1. BaCu<sub>2</sub>Te<sub>2</sub> [Pnma]: an optimally tuned hybrid with spin-orbit coupling calculated energy gap 1.27 eV
2. KErTe2 [R-3m]: HSE06 (remark: 4f levels left out) calculated energy gap 2.01 eV
3. zirconium nitride chloride [R-3m]: r2SCAN+D4 calculated energy gap 2.07 eV; vs experiment: band gap = 3.0 eV
4. RhSi<sub>15</sub>C<sub>16</sub> [Cm]: HSE06 calculated energy gap 0.96 eV
5. Sr<sub>16</sub>Y<sub>7</sub>Bi<sub>8</sub>TiO<sub>48</sub> [P1]: r2SCANh calculated energy gap 1.03 eV
6. α-AgSbS2 [C2/c]: DD-r2SCANH with spin-orbit coupling calculated energy gap 2.21 eV; vs experiment: band gap = 1.7 eV (miargyrite)
7. ThPdAl [P-62m]: r²SCAN calculated energy gap 0.00 eV
8. Li2Mn(CO3)2 [Fdd2]: HSE06 calculated energy gap 5.44 eV
9. Cd15Be8ZrO24 [P1]: HSE06 calculated energy gap 0.00 eV
10. Gd3AlO [Pm-3m]: r2SCAN+rVV10 calculated energy gap 0.00 eV
11. ordered AgGa<sub>0.5</sub>Al<sub>0.5</sub>Se<sub>2</sub> [I-4]: an optimally tuned hybrid with spin-orbit coupling calculated energy gap 2.29 eV
12. CdZnSn2Sb4 [I-4]: HSE06 calculated energy gap 0.36 eV
13. Ba<sub>3</sub>Zr<sub>2</sub>S<sub>7</sub> [I4/mmm]: r2SCAN+rVV10 calculated energy gap 0.78 eV; vs experiment: Ba3Zr2S7 (P42/mnm): band gap = 1.28 eV (single crystal, 295 K, photoluminescence peak)
14. LuYO<sub>2</sub>(O<sub>2</sub>) [Cm]: DD-r2SCANH with spin-orbit coupling calculated energy gap 6.98 eV
15. ordered MgSe<sub>0.8</sub>S<sub>0.2</sub> [Immm]: DD-RSH-CAM with spin-orbit coupling calculated energy gap 3.11 eV
16. BiInS2 [P4/nmm]: HSE06 calculated energy gap 0.72 eV
17. ordered HgTe<sub>0.5</sub>S<sub>0.5</sub> [Cm]: HSE06 calculated energy gap 0.00 eV
18. Cs<sub>2</sub>K<sub>5</sub>Au<sub>3</sub> [Cmc2<sub>1</sub>]: r²SCAN calculated energy gap 0.00 eV
19. Ga<sub>2</sub>GeTe [I-42d]: r2SCANh calculated energy gap 1.18 eV
20. ZrTe<sub>4</sub> [P2<sub>1</sub>/m]: HSE06 calculated energy gap 0.65 eV
21. Ag4MgZn7In4Te16 [I-4]: HSEsol calculated energy gap 1.55 eV
22. Sb<sub>8</sub>Te<sub>9</sub> [R-3m]: HSE06 calculated energy gap 0.07 eV
23. Sr<sub>4</sub>Bi<sub>2</sub>O [I4mm]: DD-RSH-CAM with spin-orbit coupling calculated energy gap 1.02 eV
24. silver sulphide [Cmcm]: HSE06 calculated energy gap 1.86 eV; vs experiment: Ag2S (P21/c): band gap = 0.92 eV